Calculated properties

PBEsol on HSE06 bands+SOC predicts that cubic magnesium silicide (-2.25% [110] uniaxial strain) (remark: doubtful) has an average hole mobility perpendicular to the stress at room temperature of 130.1 cm²/Vs. In experiments on unstrained Mg2Si (Fm-3m), the hole mobility is 65 cm²/(V s) (300 K, Hall mobility).